Computed values

Compound  Space group  Case  Method  Remark  Result  lab value
BaHfN2  I-42d  -  GLLB-SC  -  hole mass (harmonic mean over directions) 0.897 m_e  -
Be5Ti  P6/mmm  -  RPA@r²SCAN  -  energy of formation -0.21 eV per atom  -
SrMg2TeO6  R-3  under 7.5 GPa  r2SCAN  -  lattice constant a 5.469 Å; lattice constant c 13.97 Å; density 4.953 g/cm³; mean distance to the nearest neighbour 1.974 Å; shortest distance from Sr to its first shell of neighbours 2.427 Å; longest distance from Sr to its first shell of neighbours 2.427 Å  -
K2Ag2TiS4  C222  -  r2SCAN  without LO-TO splitting  top optical phonon 408 cm⁻¹  -
ordered Mg0.25Hg0.75S  P-4m2  -  PET-MAD-S 1.6 (machine-learned potential)  -  energy of formation -0.58 eV per atom  -
ordered Cs0.5Rb0.5LuO2  P-6m2  -  PBEsol  -  mean electron mass 0.50 electron masses  -
ZrScInAl  I4/mmm  -  MS-B86bl  -  volume 20.8 Å³ per atom  -
Co4Ti3Al  Im-3m  using the Co4Ti3Fe cell parameters  PBEsol+DMFT  -  largest lasting moment of a d shell in the paramagnet 0.391 μB; largest instantaneous moment of a d shell 1.608 μB; mass enhancement of the quasiparticles 1.612  -
ordered SnPbS0.5TeSe0.5  Pm  -  DD-r²SCANH  -  theoretical band gap 1.10 eV  -
ordered In0.5Ga0.25Al0.25As  R3m  -  PBEsol  -  lowest optical phonon at the zone centre (negative if imaginary) 36.92 cm⁻¹  -
RhClBr2  C2/m  -  r²SCAN+D3(BJ)-ATM  -  theoretical band gap 1.55 eV  -
ordered In0.25Al0.75Sb0.5As0.5  P3m1  -  WC  -  theoretical band gap 0.00 eV  -
Mg3BeN2O  P4/mmm  -  rSCAN  -  volume 10.1 Å³ per atom  -
B1 indium monoselenide  -  ε_biax = +0.75% in the (001) plane  vdW-DF3-opt2  -  density of states within about 0.2 eV of the Fermi level 0.508 states/eV per atom; mean Fermi velocity 8.193 10⁵ m/s  -
lutetium oxybromide  P4/nmm  -  optB88-vdW  doubtful: it includes the strain energy of another functional's geometry  energy of formation -3.25 eV per atom  -
gallium(III) sulfide  Imm2  -  PBEsol  -  volume 21.2 Å³ per atom  Ga2S3 (Cc): volume = 21.34 Å³/atom (294 K, diffraction)
SrLuCuSe3  Cmcm  -  HSE06  -  lattice constant a 4.061 Å; lattice constant b 13.54 Å; lattice constant c 10.47 Å; density 6.496 g/cm³; mean distance to the nearest neighbour 2.631 Å; mean distance from Se to its nearest neighbour 2.466 Å  a = 4.05, b = 13.457, c = 10.402 Å (on the paper's own axes)
BaInAlTe4  P4/nbm  -  PET-MAD-S 1.6 (machine-learned potential)  -  lowest optical phonon at the zone centre (negative if imaginary) 32.89 cm⁻¹; mean lattice thermal conductivity at 300 K 1.575 W/(m K); lattice thermal conductivity across the c axis at 300 K 1.282 W/(m K); lattice thermal conductivity along the c axis at 300 K 2.161 W/(m K); mean lattice thermal conductivity at 300 K with a single isotope of each element 1.589 W/(m K)  -
ScNaTe2  R3m  using the ScAgTe2 cell parameters  GW (G₀W₀@r²SCAN)  -  theoretical smallest direct gap 2.933 eV  -
Zr3In2Si  P4/mmm  -  HSE06  -  energy of formation -0.47 eV per atom  -
Sc2HfInC  P4/mmm  uniaxially strained by +1.5% along [110]  HISS+SOC  -  density of states within about 0.2 eV of the Fermi level 0.321 states/eV per atom; energy relative to the unstrained cell 2.938 meV/atom; uniaxial stress, positive in tension 3.378 GPa  -
ScCoFeGe2  I-4m2  ε_biax = -2.25% in the (001) plane  r²SCAN+rVV10  -  volume 14.2 Å³ per atom  -
strontium indate  Fd-3m  -  DD-RSH-CAM  -  theoretical smallest direct gap 4.657 eV  SrIn2O4 (tunnel structure, Pnma): band gap = 3.6 eV
aluminum vanadate  F-43m  ε_biax = +2% in the (001) plane  BLYP+U  -  lowest optical phonon at the zone centre (negative if imaginary) 58.77 cm⁻¹  -